Simulation summary

PET-OMat-S (machine-learned potential) predicts that Mn2Ni4InSb (R-3m) ((0001)-plane biaxial strain: +0.5%) has a volume of 13.9 Å³/atom.
PBE gives GaSb a volume of 30.0 Å³/atom.
PET-OMat-S (machine-learned potential) predicts that Ti4ZnGaC2 (P-6m2) has a volume of 13.9 Å³/atom.
PBE predicts that B82 Ni2In (pressurized to 2 GPa) has a volume of 13.9 Å³/atom. Experiment gives Ni2In (P63/mmc) at ambient pressure a volume of 13.56 Å³/atom (diffraction).
PBE gives monoclinic HfO2 a volume of 11.6 Å³/atom. Experimentally, it has a volume of 11.53 Å³/atom (diffraction).
r2SCAN predicts that In2GaAl2Sb5 (Cm) ((001)-plane biaxial strain: -4.5%) has a volume of 29.9 Å³/atom.
PBEsol predicts that KCuNbN2 (P-4m2) has a volume of 16.8 Å³/atom.
rev-vdW-DF2 gives PbZnO2 (P4mm) a volume of 16.4 Å³/atom.
PET-OMat-S (machine-learned potential) gives TaNb2P3 (Cm) (ordered, space group Cm, 50% unlike pairs) a volume of 16.1 Å³/atom.
PBEsol gives Pd3NiGe4 (Pm) (pressurized to 10 GPa) a volume of 14.3 Å³/atom.
PBE gives NbSiC2 (P3m1) (-2% biaxial strain in the (0001) plane) a volume of 12.0 Å³/atom.
PBE gives rock salt PbS (Fm-3m) (pressurized to 4 GPa) a volume of 25.3 Å³/atom. Experiment gives PbS (Fm-3m) at ambient pressure a volume of 26.06 Å³/atom (250 K, diffraction).
PBEsol predicts that B2NP (R-3m) has a volume of 7.6 Å³/atom.
PET-MAD-S 1.6 (machine-learned potential) gives Ta5NbC6 (Pmmm) ((001)-plane biaxial strain: +1.5%) a volume of 11.3 Å³/atom.
PET-OMat-S (machine-learned potential) predicts that LaYCr2O6 (R3) (pressurized to 2.5 GPa) has a volume of 11.8 Å³/atom.
vdW-DF-cx predicts that CaAl2 (P6/mmm) (P6/mmm before relaxation) has a volume of 22.2 Å³/atom. In experiments on CaAl2 (Fd-3m), the volume is 21.49 Å³/atom (diffraction).
PBEsol gives Ti2WSi2Ge4 (C2) (+0.8% uniaxial strain along [010]) a volume of 14.7 Å³/atom.
r²SCAN+rVV10 gives Ag2PbSbI (P3m1) a volume of 29.7 Å³/atom.
PBE gives Hf2MnGa2Si (Pbcm) a volume of 17.1 Å³/atom.
PBEsol gives Al4SbAs3 (P-43m) a volume of 25.1 Å³/atom.
PBE predicts that RuFe5Pt2 (Cmmm) has a volume of 13.1 Å³/atom.
PBEsol predicts that Cs3RbLi2In2F12 (R3m) has a volume of 16.4 Å³/atom.
r2SCAN gives In6S7 (P21/m) a volume of 23.4 Å³/atom. Experimentally, it has a volume of 22.86 Å³/atom (diffraction).
PBE predicts that WMo3N4 (P2/m) (+3% uniaxial strain along [010]) has a volume of 10.3 Å³/atom.